First-principles data

Ta$_5$Pd$_2$ in I4/mmm, biaxial ε$_∥$ = +2.4%, (001) plane; DFT (r2SCAN); volume 17.4 Å³ per atom
MoPd$_4$ in I4/m, biaxial ε$_∥$ = +2%, (001) plane; DFT-LDA; volume 14.4 Å³ per atom
La5AgS8 in F-43m; PET-OMAD-S (machine-learned potential); volume 28.8 Å³ per atom
Cd4MgSeTe4 in I-4m2; DFT (r2SCAN); volume 33.6 Å³ per atom
CsNa$_2$SbS$_4$ in I$\bar{4}$2m; r2SCAN+SOC; volume 30.1 Å³ per atom
TlSeO3F in P21/m; DFT (r2SCAN); volume 16.2 Å³ per atom
SiC in Imm2, pressure: 8 GPa; GFN1-xTB (tight binding); volume 11.7 Å³ per atom; vs measured: SiC (R3m) at ambient pressure: volume 10.33 Å³/atom (diffraction)
Ti$_5$Si in R32; r2SCAN+D3(BJ)-ATM; volume 15.9 Å³ per atom
3R-WSe$_2$ in R3m; GFN1-xTB (tight binding) (remark: doubtful: it relaxed to a cell whose proportions differ from the given one's by over 8%); volume 18.7 Å³ per atom; vs measured: WSe2 (P63/mmc): volume 20.26 Å³/atom (diffraction)
Ni$_2$AgCuIn$_2$ in P3m1, biaxial ε$_∥$ = -3%, (11$\bar{2}$0) plane; DFT (r2SCAN); volume 14.6 Å³ per atom
rhombohedral perovskite KNbO$_3$; hybrid DFT (HSE06); volume 12.9 Å³ per atom; vs measured: KNbO3 (P4mm): volume 12.98 Å³/atom (diffraction)
Zr$_2$In in P6$_3$/mmc; DFT (PBEsol); volume 21.6 Å³ per atom
Al4PAsSb2 in P-4m2; hybrid DFT (HSE06); volume 25.3 Å³ per atom
AgAu2In in P4/mmm; DFT (PBEsol); volume 17.9 Å³ per atom
HfAu$_2$Zn in Fm$\bar{3}$m; MS0; volume 17.0 Å³ per atom
ScPtNiZn in I$\bar{4}$m2; DFT (PBEsol); volume 14.3 Å³ per atom